DFT results

PbSnS2 (R-3m), (10-10) surface, 5.9 Å film / LAK / calculated Eg^dir 0.659 eV
GaInS₃ (No. 155) / HSE06@PBE / calculated Eg^dir 1.175 eV [experimental value: GaInS3 (P61): band gap = 2.73 eV (imaging spectroscopic ellipsometry)]
hexagonal GaS, ultrathin sheet, 3 layers / revPBE+D3 / calculated Eg^dir 2.083 eV [experimental value: bulk GaS (P63/mmc): smallest direct gap = 2.8 eV (298 K, approximate one-photon absorption edge)]
CuAlI4 (C2/m) / HSE / calculated Eg^dir 1.827 eV
Zn₃STe₂ (No. 119) / LDA / calculated Eg^dir 1.038 eV
BiNbLi₂O₆ (No. 148), (112̄0) face, 10.4 Å film / HSE06@PBE / calculated Eg^dir 2.496 eV
WMoS4 (Cm) / HSE06@PBE / calculated Eg^dir 2.144 eV [experimental value: WMoS4 (alloy, P63/mmc): smallest direct gap = 1.92 eV (80 K, reflectance)]
CdZnSe2 (P3m1), (11-20) surface, 8.3 Å film / HSE06@PBE / calculated Eg^dir 2.658 eV [experimental value: bulk CdZnSe2 (alloy, F-43m): band gap = 2.1 eV (experimental value quoted from Adachi's 2009 compilation)]
TlSbTe₂ (No. 166) / HSE06@PBE / calculated Eg^dir 0.404 eV
PtS (No. 131) / HSE06@PBE / calculated Eg^dir 1.669 eV [experimental value: band gap = 0.64 eV (thermal gap)]
AlIn₂Sb₂As (No. 44), (100) face, 8.8 Å film / HSE / calculated Eg^dir 1.522 eV
AlGaPSb (No. 160), (112̄0) face, 8.3 Å film / GGA-PBEsol / calculated Eg^dir 1.117 eV
GeSi₂N₄ (No. 11) / PBE0@PBE / calculated Eg^dir 6.111 eV
Li₃PS₄ (No. 121), (100) face, 8.3 Å film / PBEsol0 / calculated Eg^dir 3.842 eV
SiGe (Ama2), (100) surface, 9.8 Å film, hydrogen-capped / GGA-PBEsol / calculated Eg^dir 0.899 eV
WSTe (No. 164) / PW91 / calculated Eg^dir 1.485 eV